First-principles data

Ba$_{4}$Co$_{6}$SeO$_{16}$ (Fmm2) by PBE+U -> a-axis length 14.09 Å, lattice parameter b 14.09 Å, lattice constant c 9.979 Å
beta-Mg3As2 (P-3m1) by AM05 -> volume per atom 21 Å³/atom [experiment: Mg3As2 (Pn-3m): volume = 22.70 Å³/atom (diffraction)]
ZrNbSi2 (Pmmm) by LDA -> volume per atom 16 Å³/atom
W$_{3}$NbS$_{8}$ (P$\bar{6}$m2), +3% biaxial strain in the (0001) plane by PBE+D3(BJ) -> volume per atom 19 Å³/atom
Cd$_{4}$SSe$_{2}$Te (P3m1) by PBE -> heat of formation -0.6 eV/atom
Mg$_{3}$Sb$_{2}$P$_{4}$ (P$\bar{4}$3m), +3.6% biaxial strain in the (001) plane, other dimensions held by PBE -> density of states N(E) averaged over approximately E$_{F}$ ± 0.2 eV 0.190 states/eV per atom
InAlS3 (Cm), -2% uniaxial strain along [010] by TASK -> theoretical energy band gap 1.9 eV
WMoO6 (Pmma) by PBE -> heat of formation -2.1 eV/atom
BaSr2O3 (P-3m1) by SevenNet-l3i5 (machine-learned potential) -> volume per atom 19 Å³/atom
MgIr2Sn (Fm-3m) by PBE -> heat of formation -0.3 eV/atom
Mo$_{2}$SeTe$_{3}$ (P$\bar{6}$m2), -0.5% biaxial strain in the (0001) plane by rev-vdW-DF2 -> a-axis length 3.458 Å, lattice constant c 27.67 Å, crystal density 7.576 g/cm³, average distance from each atom to its closest neighbor 2.669 Å, distance from molybdenum to the closest atom in its first coordination shell 2.566 Å, maximum first-shell Mo–neighbour separation r$_{max}$ 2.726 Å
Cd$_{6}$S$_{5}$Te (P3m1) by PET-OMat-S (machine-learned potential) (remark: without LO-TO splitting) -> ω$_{max}$(Γ) 278 cm⁻¹